{"compound": "PbSnS2 (lead tin sulfide)", "space_group": "R-3m, no. 166", "system": "(10-10) surface plane, 5.9 Å slab", "method": "GGA-PBEsol", "ionization energy [eV]": 4.5}
{"compound": "Sn4SSe7", "system": "sheet", "method": "GGA-PBE", "remark": "doubtful", "ionization energy [eV]": 6.1}
{"compound": "ordered In0.6Ga0.4P0.6As0.4", "space_group": "R3m, no. 160", "system": "(11-20) surface plane, 6.1 Å slab", "method": "DFT-LDA", "ionization energy [eV]": 5.3}
{"compound": "r-BN", "space_group": "R3m, no. 160", "system": "atomically thin sheet, 4 monolayers", "method": "rVV10", "remark": "doubtful", "ionization energy [eV]": 5.9}
{"compound": "NaCl-type TlI", "system": "(110) surface plane, 12.6 Å slab", "experiment": "TlI (Cmcm): ionisation energy 5.6 eV (photoelectric emission)", "method": "GGA-PBE", "ionization energy [eV]": 5.3}
{"compound": "WMoSSe3", "space_group": "Pmn21", "system": "sheet, 4 layers", "method": "r2SCAN+D3(BJ)", "remark": "doubtful", "ionization energy [eV]": 4.4}
{"compound": "InGaAsSb", "space_group": "R3m", "system": "(11-20) surface, 8.5 Å film", "method": "DFT-LDA", "ionization energy [eV]": 4.9}
{"compound": "ordered W0.5Mo0.5Te2", "space_group": "Cm, no. 8", "system": "atomically thin sheet, 2 monolayers", "method": "GGA-PBEsol", "remark": "doubtful", "ionization energy [eV]": 4.8}
{"compound": "ordered AlAs0.5Sb0.5", "space_group": "P3m1, no. 156", "system": "(11-20) surface plane, 8.4 Å slab", "method": "GGA-PBEsol", "ionization energy [eV]": 5.2}
{"compound": "monoclinic ZrO2", "space_group": "P2_1/c, no. 14", "system": "(001) surface plane, 5.3 Å slab", "method": "GGA-PBE", "ionization energy [eV]": 7.0}
{"compound": "ordered In0.5Al0.5Se0.5Te0.5", "space_group": "P3m1, no. 156", "system": "atomically thin sheet, layer count 1", "method": "r²SCAN", "remark": "doubtful", "ionization energy [eV]": 6.4}
{"compound": "InGaAlSb3 (indium gallium aluminum antimonide)", "space_group": "Imm2, no. 44", "system": "(100) surface plane, 11.1 Å slab", "method": "HSE", "ionization energy [eV]": 4.9}
{"compound": "orthorhombic SrZrO3", "space_group": "Pnma, no. 62", "system": "(001) surface plane, 5.8 Å slab", "method": "GGA-PBE", "ionization energy [eV]": 4.9}
{"compound": "hexagonal La2O2S", "system": "(11-20) surface plane, 8.0 Å slab", "method": "HSE06@PBE", "ionization energy [eV]": 4.9}
{"compound": "In3PAs2", "space_group": "P3m1, no. 156", "system": "(11-20) surface plane, 6.5 Å slab", "method": "AM05", "ionization energy [eV]": 4.9}
{"compound": "ordered Rb0.5K0.5Cl", "space_group": "R-3m, no. 166", "system": "(11-20) surface plane, 9.0 Å slab", "method": "GGA-PBE", "ionization energy [eV]": 5.6}
{"compound": "ScYAlN3", "space_group": "P3m1", "system": "(11-20) surface, 4.7 Å film", "method": "GGA-PBEsol", "ionization energy [eV]": 3.4}
{"compound": "Pb3S2Se", "space_group": "I4/mmm, no. 139", "system": "(110) surface plane, 9.1 Å slab", "method": "GGA-PBEsol", "ionization energy [eV]": 4.5}
{"compound": "Ga3SbAs2", "space_group": "P3m1", "system": "(11-20) surface, 4.2 Å film", "method": "GGA-PBE", "ionization energy [eV]": 5.1}
{"compound": "GaAlNP", "space_group": "P3m1, no. 156", "system": "(11-20) surface plane, 3.5 Å slab", "method": "PBEsol+D3", "ionization energy [eV]": 5.7}
{"compound": "ordered In0.5Ga0.5S", "system": "atomically thin sheet", "method": "GGA-PBEsol", "remark": "doubtful", "ionization energy [eV]": 6.4}
{"compound": "PbI2", "space_group": "P42/mnm", "system": "(001) surface, 4.7 Å film", "method": "GGA-PBE", "ionization energy [eV]": 6.1}
{"compound": "InGaS3 (indium gallium sulfide)", "space_group": "R3c, no. 161", "system": "(11-20) surface plane, 6.4 Å slab", "method": "GGA-PBE", "ionization energy [eV]": 6.0}
{"compound": "wurtzite GeC", "space_group": "P6_3mc, no. 186", "system": "(10-10) surface plane, 8.4-Å-thick slab passivated with hydrogen", "method": "r²SCAN", "ionization energy [eV]": 4.5}
{"compound": "zinc-blende AlAs", "space_group": "F-43m", "system": "(110) surface, 6.0 Å film", "experiment": "AlAs (F-43m): ionisation energy 6 eV", "method": "MS2", "ionization energy [eV]": 5.6}
{"compound": "ordered Ga0.5Al0.5Te", "space_group": "P3m1, no. 156", "system": "atomically thin sheet, layer count 1", "method": "PBE+D3(BJ)", "remark": "doubtful", "ionization energy [eV]": 5.5}
{"compound": "KCrS2 (potassium chromium sulfide)", "space_group": "R-3m, no. 166", "system": "(11-20) surface plane, 7.2 Å slab", "method": "r²SCAN", "ionization energy [eV]": 3.8}
{"compound": "ordered GeS0.5Se0.5", "space_group": "Pmc2_1, no. 26", "system": "atomically thin sheet, 2 monolayers", "experiment": "GeS0.5Se0.5 (alloy, Pnma): ionisation energy 5.6 eV (XPS)", "method": "rev-vdW-DF2", "remark": "doubtful", "ionization energy [eV]": 4.8}
{"compound": "SnSi2Ge3", "space_group": "Imm2, no. 44", "system": "(010) surface plane, 18.2-Å-thick slab passivated with hydrogen", "method": "r²SCAN", "ionization energy [eV]": 4.2}
{"compound": "ordered Cd0.5Zn0.5O", "space_group": "Pmc2_1, no. 26", "system": "(010) surface plane, 18.0 Å slab", "method": "GGA-PBEsol", "ionization energy [eV]": 5.6}
{"compound": "MgWO4", "space_group": "I41/amd", "system": "(110) surface, 4.8 Å film", "method": "GGA-PBEsol", "ionization energy [eV]": 7.4}
{"compound": "RbAu intermetallic", "space_group": "Pm-3m, no. 221", "system": "(110) surface plane, 8.9 Å slab", "method": "GGA-PBE", "ionization energy [eV]": 3.7}